Computed values

W2CoRuCu3Ni [C2/m]; r2SCAN; volume 12.7 Å³ per atom
Ti5Pd [P2/m]; r2SCAN; volume 16.5 Å³ per atom
SrTaNiAs2 [F222]; PBEsol; volume 20.0 Å³ per atom
SnTe [Fmmm]; vdW-DF; volume 38.5 Å³ per atom [measured: SnTe (Fm-3m): volume 31.45 Å³/atom (diffraction)]
Cs2Ca2H2ClF3 [Fmmm]; MS0; volume 21.5 Å³ per atom
FePtCu2 [I-4m2]; PBEsol; volume 12.4 Å³ per atom
LiNaPb2Br6 [R3]; PET-OMat-S+D3(BJ) (machine-learned potential); volume 30.6 Å³ per atom
Sc2PBi [R-3m]; r2SCAN; volume 22.6 Å³ per atom
CuAg5Sn2Sb2 [Pm]; PET-OMat-S (machine-learned potential); volume 21.4 Å³ per atom
Cs2ScAgF6 [Fm-3m]; r2SCAN; volume 18.1 Å³ per atom
CaMgS2O8 [P-3m1]; PBEsol; volume 12.3 Å³ per atom
Ag2ZnAsSe4 [I-4]; r2SCAN; volume 25.6 Å³ per atom